First-principles data

| formula | symmetry | theory | remark | result | lab value |
|---|---|---|---|---|---|
| zirconium gallium carbide Zr5Ga2C3 | R-3m | r2SCAN | - | bulk elastic modulus 147 GPa | - |
| YIn7 intermetallic | Fm-3m | r2SCAN | - | Y 4d electron count per atom (filled states) 2.3; band center ε_4d − EF of occupied Y states -2.14 eV; In 5s electron count per atom (filled states) 1.2; band center ε_5s − EF of occupied In states -4.82 eV; In 5p electron count per atom (filled states) 1.8; band center ε_5p − EF of occupied In states -3.41 eV | - |
| Y4N2S3 | C2/m | r2SCAN | - | hydrostatic pressure coefficient of the energy gap -40.5 meV/GPa; computed volume deformation potential of the band gap aV 3.37 eV; computed hydrostatic deformation potential of the lowest direct gap (dE/d ln V) 3.70 eV; B 83.2 GPa | - |
| Ag2Cr3TaS8 | P2221 | r2SCAN | - | density of electronic states at εF 0.12 per eV per atom | - |
| strontium aluminum silicide Sr4Al5Si6 | Cmc21 | r2SCAN | - | Al 3p electron count per atom (filled states) 2.0; band center ε_3p − EF of occupied Al states -4.42 eV; Si 3p electron count per atom (filled states) 3.4; band center ε_3p − EF of occupied Si states -2.78 eV | - |
| ordered ZnIn1.5Ga4.5 | Immm | r2SCAN | - | Vzz(Zn) 2.05 ×10²¹ V/m²; Zn quadrupolar asymmetry parameter ηQ 0.35; size of the Zn NMR quadrupolar coupling CQ 6.05 MHz; highest NQR transition frequency for Zn 1.77 MHz | - |
| SrPdPt2 | R-3m | r2SCAN | - | Fermi-level DOS projected onto Sr 4d orbitals (per eV per Sr atom) 0.11; Fermi-level DOS projected onto Pd 4d orbitals (per eV per Pd atom) 0.72; Fermi-level DOS projected onto Pt 5d orbitals (per eV per Pt atom) 0.73 | - |
| Ca3PI3 | P21/m | r²SCAN+rVV10 | - | volume per atom 33.3 Å^3/atom | Ca3PI3 (I4132): volume 33.35 Å³/atom (diffraction) |
| NiIr intermetallic | C2/m | r2SCAN | - | ΔEf 0.01 eV per atom | - |
| Sr2Ni(SeO3)2Cl2 | P21/c | r²SCAN+U | - | elastic constant C44 33.1 GPa; elastic constant C55 29.6 GPa; elastic constant C66 39.1 GPa; elastic constant C15 -9.9 GPa; elastic constant C25 7.1 GPa; elastic constant C35 0.2 GPa | - |
| ErRh3B | Pm-3m | r2SCAN | 4f moments left out | normalized volume derivative of the magnetic moment, (V/M)(dM/dV) 7.01; B 201 GPa | - |
| Cs3H2Br | P-3m1 | r²SCAN+rVV10 shifted to the HSE06 gap | - | n∞ 1.67; electronic contribution to the dielectric constant 2.79; real refractive index (589 nm) 1.71; optical anisotropy Δn in the long-wavelength limit 0.010; birefringence at 589 nm 0.013; Vd 22 | - |
| Rb2LiTlTe2 | Ibam | r²SCAN+rVV10 | - | Li–Te nearest-neighbor distance 2.94 angstrom; Tl–Te nearest-neighbor distance 3.34 angstrom; Rb–Te nearest-neighbor distance 3.66 angstrom | - |
| Cu2ZnGeTe4 | I-4 | r²SCAN+rVV10 | - | Bader partial charge averaged over Cu sites 0.21 e; Bader partial charge averaged over Zn sites 0.55 e; Bader partial charge averaged over Ge sites 0.43 e; Bader partial charge averaged over Te sites -0.35 e | - |
| ordered Cs0.5Rb0.5IO3 | Pm | r2SCAN | - | O 2p electron count per atom (filled states) 5.0; mean energy of the filled oxygen 2p states measured from the valence band edge -2.15 eV | - |
| copper tantalum sulfide CuTa2S4 | P3m1 | r²SCAN+rVV10 | - | Cu 3d electron count per atom (filled states) 9.7; band center ε_3d − EF of occupied Cu states -2.85 eV; Ta 5d electron count per atom (filled states) 3.9; S 3p electron count per atom (filled states) 4.5; band center ε_3p − EF of occupied S states -4.11 eV | - |
| calcium samarium tantalum oxide Ca2SmTaO6 | Pc | r2SCAN | - | volume per atom 13.2 Å^3/atom | - |
| C4H10I3NZr | P-1 | r²SCAN+rVV10 | - | effective mass mn* for electrons 3° away from the a axis 3.5 m0; me* at 5° from the (010) plane normal 7.7 m0 | - |
| BaZn2Sn2 intermetallic | I4/mmm | r2SCAN | - | Zn–Sn nearest-neighbor distance 2.76 angstrom; Ba–Zn nearest-neighbor distance 3.70 angstrom | - |
| yttrium silver carbide Y6Ag2C | P21/c | r2SCAN | - | Y–C nearest-neighbor distance 2.44 angstrom; Y–Ag nearest-neighbor distance 2.91 angstrom | - |
| nickel gallium chromium oxide NiGaCrO4 | P4122 | r²SCAN+U | - | hole eff. mass (c direction) 5.5 m0 | - |
| TaPd6Ag intermetallic | P4/mmm | r2SCAN | - | Bader partial charge averaged over Ta sites 1.68 e; Bader partial charge averaged over Pd sites -0.30 e; Bader partial charge averaged over Ag sites 0.09 e | - |
| uranium titanium iodide UTiI6 | C2/m | r²SCAN+U+rVV10 | - | elastic constant C44 4.0 GPa; elastic constant C55 4.1 GPa; elastic constant C66 7.7 GPa; elastic constant C15 0.6 GPa; elastic constant C25 -0.5 GPa; elastic constant C35 -0.1 GPa | - |
| ZrTaMn4 intermetallic | R3m | r2SCAN | - | Im ε_inter at ħω = 0.5 eV 60; Im ε_inter at ħω = 0.75 eV 40; Im ε_inter at ħω = 1 eV 34; Im ε_inter at ħω = 1.25 eV 31; Im ε_inter at ħω = 1.5 eV 27; Im ε_inter at ħω = 2 eV 25 | - |